crystal & space group & case & method & result & measured \\
\hline
Pt$_{7}$Te(111) surface & Fm-3m & - & r2SCAN+rVV10 & specific surface energy 1.2 J/m^2 & - \\
PbO & C2/c & - & HSE06 & calculated energy band gap 3.3 eV & PbO (phase not stated): band gap 2.8 eV \\
Mg$_{2}$Co$_{2}$NiSi & Cmcm & - & PBEsol & volume per atom 13 Å³ per atom & - \\
Ti$_{5}$Al$_{7}$(11-1) surface & C2/m & - & r²SCAN & work function 4.4 eV & - \\
Nb$_{6}$O & Fddd & - & r²SCAN & volume per atom 16 Å³ per atom & - \\
rock-salt cadmium sulfide & - & - & r2SCANh & volume per atom 20 Å³ per atom & CdS (F-43m): volume 24.81 Å³/atom (diffraction) \\
Zn$_{3}$BeSe$_{4}$ & P-4m2 & - & HSE06 & calculated minimum direct band gap 2.94 eV & - \\
Mn$_{5}$Fe$_{2}$ & C2/c & - & r²SCAN & site magnetic moment (max.) 3.58 μB; saturation magnetization 0.00 T; unsigned degree of spin polarisation at E$_{F}$ 0.00 % & - \\
Ca$_{8}$Au$_{3}$Si$_{12}$ & Amm2 & neutral Ca-site vacancy, Ca-rich & r²SCAN & formation energy 3.5 eV & - \\
Ta$_{2}$VRe$_{3}$ & P6$_{3}$/mmc & - & r²SCAN & volume per atom 16 Å³ per atom & - \\
Ce$_{8}$Pt$_{2}$ZrO$_{20}$ & C2/m & - & r2SCAN+U & calculated energy band gap 1.1 eV & - \\
rhenium mononitride (ReN) & Pm-3m & - & r²SCAN & E$_{form}$ 0.0 eV atom⁻¹ & - \\
Nb$_{2}$MnFe$_{2}$Si & Cmcm & - & r²SCAN & mass density 7.85 g/cm3; cohesive energy E$_{c}$ 5.37 eV atom⁻¹; total density of states (TDOS) at E$_{F}$ 0.565 per eV per atom & - \\
Ba$_{2}$AgTaO$_{5}$ & P4/mmm & - & HSE06 & calculated energy band gap 2.2 eV & - \\
NaCu$_{6}$Rh$_{9}$O$_{18}$ & C2/m & - & r²SCAN & E$_{form}$ -0.9 eV atom⁻¹ & - \\
BaRh$_{6}$SiAs$_{3}$ & P-6m2 & - & r²SCAN & volume per atom 16 Å³ per atom & - \\